| Crystal | Space group | Case | measured | Method | Remark | Result |
|---|---|---|---|---|---|---|
| CaSiF₆ | #148 | +2% uniaxial strain along [0001] | unstrained CaSiF6 (R-3): a = 5.35, c = 13.583 Å (laboratory powder X-ray diffraction) | HSE06 | doubtful: two programs disagree under PBEsol | lattice constant a 5.454 Å |
| HfAl2Ga6 | P6/mmm | - | - | WC | doubtful: the k-mesh, or the interpolation on it, may be too coarse | density of states N(E) averaged over approximately EF ± 0.2 eV 0.433 states/eV per atom |
| InGa₂BP₄ | #160 | - | - | r2SCAN | - | elastic stiffness constant C33 215.1 GPa; elastic stiffness constant C44 46.94 GPa; Hill-averaged Poisson ratio 0.258; empirically estimated Vickers hardness 7.743 GPa; polycrystalline longitudinal elastic wave velocity vl 6.146 km/s; speed of sound (shear waves, polycrystal) 3.510 km/s |
| InMnGe | #129 | - | - | LDA | doubtful: it includes the strain energy of another functional's geometry | formation energy 0.1 eV atom⁻¹ |